We ran r2SCAN on W2NbCrN4 in P3m1, No. 156 (-1% isotropic strain within the (0001) plane) and found that its unit cell dimension a is 2.812 Å, its lattice parameter c is 22.57 Å, its density is 12.22 g cm⁻³, its nearest-neighbor distance averaged over all atoms is 2.120 Å, its shortest bond length from W to its first coordination sphere is 2.106 Å and its d_max from W to its first coordination shell is 2.256 Å.

We ran PBE on cadmium indium selenide in I-4m2, No. 119 and found that its enthalpy of formation is -0.4 eV atom⁻¹.

We ran BLYP on FeCo3PtNi3 in P4mm, No. 99 (uniaxial strain ε = +1% along [001]) and found that its calculated band gap Eg is 0.0 eV.

When titanium dioxide in Fd-3m, No. 227 is calculated with LDA, the average electron effective mass is 0.89 m0. When TiO2 (anatase, I41/amd) is measured, the electron mass is 1 m_e (single crystal).

We ran HSE06@PBE on LiAuO in Fddd, No. 70 (uniaxial strain ε = -1.5% along [100]) and found that its calculated smallest direct gap is 1.425 eV.

When Al2AsSb in F-43m, No. 216 ((001)-plane biaxial strain: -1.5%, cell clamped out of plane) is calculated with PBE, the calculated smallest direct gap is 0.564 eV.

We ran PBEsol0 on Sr2ZrTiO6 in Fm-3m, No. 225 (uniaxial strain ε = +3% along [111]) and found that its calculated band gap Eg is 4.6 eV.

We ran PBE on KScTi2O6 in I-42m and found that its enthalpy of formation is -2.8 eV atom⁻¹.

We ran PBEsol on rutile SnO2 in P42/mnm (-1% uniaxial strain along [001]) and found that its energy relative to the unstrained structure is 1.211 meV atom⁻¹ and its σ_uniaxial (tensile > 0) is -3.065 GPa.

When Cd3Hg3Be5ZnS12 in P31m, No. 157 (-4.5% isotropic strain within the (0001) plane) is calculated with PBE, the cell volume per atom is 19 Å3/atom.

We ran PET-MAD-S 1.6+D3(BJ) (machine-learned potential) on NaSb in P21/c, No. 14 (-1.6% isotropic strain within the (100) plane) and found that its energy relative to the unstrained structure is 2.615 meV atom⁻¹ and its average in-plane stress (tensile positive) is -0.956 GPa.

When body-centered cubic niobium (6 GPa) is calculated with EAM (force field), the cell volume per atom is 17 Å3/atom. In experiments on Nb (Im-3m) at ambient pressure, the volume is 18.07 Å³/atom (diffraction).

We ran LDA on PZT 50/50 in R3m, No. 160 (-0.5% isotropic strain within the (0001) plane) and found that its harmonic average of the effective mass of holes over crystal directions is 0.616 m0.

When PbGe11 in P3m1, No. 156 is calculated with r2SCAN (remark: doubtful: it includes the strain energy of another functional's geometry), the enthalpy of formation is 0.1 eV atom⁻¹.

When B2 HfRu in Pm-3m, No. 221 is calculated with r2SCAN+rVV10, the enthalpy of formation is -0.9 eV atom⁻¹. In the lab, HfRu (Pm-3m) shows a formation enthalpy of -183.6 kJ/mol, or -0.9514 eV/atom (calorimetry).

We ran PBEsol on ZrSiN2O in Cc, No. 9 (remark: without LO-TO splitting) and found that its ω_max(Γ) is 1003 cm^-1.

We ran PBEsol on KNaI2 in R-3m, No. 166 ((0001)-plane biaxial strain: +3%, cell clamped out of plane) and found that its nearest-neighbor distance averaged over all atoms is 3.365 Å, its shortest bond length from Na to its first coordination sphere is 3.312 Å and its d_max from Na to its first coordination shell is 3.312 Å.

We ran PBE on Cu3CS in Amm2, No. 38 and found that its mean density of states in a window of roughly ±0.2 eV centred on EF is 0.535 states/eV per atom.

We ran PBE on HfSiO4 in I41/amd (+3.6% uniaxial strain along [100], other dimensions held) and found that its calculated band gap Eg is 5.1 eV. Experiment gives unstrained HfSiO4 (amorphous) a band gap of 6.0 eV.

We ran PBEsol on Pd3Cu3Al2 in R-3m, No. 166 (4 GPa) and found that its mean density of states in a window of roughly ±0.2 eV centred on EF is 0.348 states/eV per atom.

We ran PBE on MgIn3 in Pm-3m, No. 221 and found that its cell volume per atom is 26 Å3/atom.

We ran PBE on InGa2Sb3 in P63mc and found that its elastic stiffness coefficient c44 is 19.60 GPa, its Poisson's ratio (Voigt–Reuss–Hill average) is 0.263, its hardness (Vickers, empirical estimate) is 3.487 GPa, its polycrystalline longitudinal sound velocity is 3.670 km s⁻¹, its polycrystalline shear wave velocity is 2.082 km s⁻¹ and its θD from elastic constants is 216.7 K.

We ran PET-OMat-S (machine-learned potential) on cubic cesium lead bromide and found that its cell volume per atom is 43 Å3/atom. In experiments on CsPbBr3 (Pm-3m), the volume is 40.45 Å³/atom (diffraction).

When YSc2In2N5 in Imm2, No. 44 is calculated with LDA, the cell volume per atom is 12 Å3/atom.